Calculated properties

| crystal | symmetry | system | experimental value | method | remark | enthalpy of formation [eV per atom] |
|---|---|---|---|---|---|---|
| TeI$_{4}$ | I4$_{1}$/amd | - | TeI4 (phase not stated): formation enthalpy = -41.1 kJ/mol (average from literature data) | r2SCAN+rVV10, corrected for spin-orbit coupling | - | -0.1 |
| Ta$_{4}$Na$_{2}$O$_{11}$ | R$\bar{3}$c | - | - | PBE | - | -2.7 |
| Nd$_{10}$OSe$_{14}$ | I4$_{1}$/acd | - | - | HSE06 | - | -2.2 |
| Bi$_{2}$Rb | Fd$\bar{3}$m | - | - | r2SCAN0 | - | -0.3 |
| MnBi$_{2}$Te$_{4}$ | R$\bar{3}$m | - | - | B3LYP | it relaxed far from the starting structure | -0.3 |
| HoRh | Pm-3m | - | formation enthalpy = -174 kJ/mol (298 K, high temperature calorimetry) | PBEsol | - | -0.9 |
| 1T-HfTe2 | P-3m1 | - | - | vdW-DF2 | - | -0.8 |
| double perovskite NbAlCa$_{2}$O$_{6}$ | - | - | - | PBE0 | - | -3.1 |
| defect chalcopyrite Ga$_{2}$CdS$_{4}$ | I$\bar{4}$ | - | - | PBE | - | -0.7 |
| AlB2-type NbB2 | P6/mmm | - | formation enthalpy = -0.7566 eV/atom (298 K, calorimetry) | PBEsol | - | -0.8 |
| Sn$_{2}$SrSe$_{4}$ | Fdd2 | - | - | LAK | it relaxed far from the starting structure | -0.9 |
| Cu$_{2}$CsI$_{3}$ | Cmcm | - | - | HSE06 | - | -0.8 |
| Rh$_{3}$Hf | Pm$\bar{3}$m | - | - | LDA | - | -0.7 |
| Pd2MnSn | Fm-3m | - | - | OFR2 | - | -0.4 |
| chalcopyrite MnGeP$_{2}$ | - | - | - | PBE+D3 | D3 may have made this false | -0.1 |
| magnesite (MgCO3) | R-3c | - | formation enthalpy = -1112 kJ/mol, or -2.305 eV/atom (298.15 K, aqueous solubility measurements) | SCAN | - | -2.3 |
| Ti$_{2}$Yb$_{2}$O$_{7}$ | Fd$\bar{3}$m | - | - | BLYP | - | -3.2 |
| SnZr$_{2}$C MAX phase | - | - | - | optB86b-vdW | - | -0.9 |
| argyrodite Ag$_{8}$GeS$_{6}$ | - | - | formation enthalpy = -288 kJ/mol (at 298 K, by electromotive force measurements) | OFR2 | it relaxed far from the starting structure | -0.2 |
| OsCa$_{3}$LiO$_{6}$ | R$\bar{3}$c | - | - | optB88-vdW | - | -2.6 |
| AlB2-type VB$_{2}$ | P6/mmm | on the r2SCAN structure | formation enthalpy = -203.7 kJ/mol (298 K, phase equilibria) | RPA | - | -0.7 |
| Heusler Co2MnSi | Fm-3m | - | formation enthalpy = -169 kJ/mol, or -0.439 eV per atom (at 298 K, by direct synthesis calorimetry) | HSE06 | - | -0.3 |
| alpha-P$_{4}$S$_{3}$ | - | - | formation enthalpy = -0.3325 eV/atom (298 K) | optB86b-vdW | - | -0.1 |
| chalcopyrite CuGaS2 | I-42d | - | - | r2SCAN+D4 | - | -0.7 |
| claudetite (As$_{2}$O$_{3}$) | - | - | formation enthalpy = -313 kcal/mol for As4O6 (monoclinic, 298 K) | B3LYP | it relaxed far from the starting structure | -1.3 |
| SmBiW2O9 | Pnma | - | - | r2SCAN0 | - | -2.5 |
| Ag$_{2}$KPS$_{4}$ | I$\bar{4}$2m | - | - | revPBE | - | -0.4 |
| zinc-blende CdSe | F-43m | - | CdSe (P63mc): formation enthalpy = -144.4 kJ/mol (298 K, third-law analysis of optical vapour pressures and published emf data) | B3LYP | - | -0.8 |
| monoclinic Al$_{13}$Fe$_{4}$ | - | - | - | vdW-DF3-opt2 | - | -0.3 |
| NiCeC$_{2}$ | Amm2 | - | - | vdW-DF-cx | - | -0.3 |
| rocksalt YbP | - | - | - | vdW-DF3-opt2 | - | -1.3 |
| CdCl2-type NiI2 | R-3m | - | formation enthalpy = -86 kJ/mol (hexagonal) | PBE+U | - | -0.2 |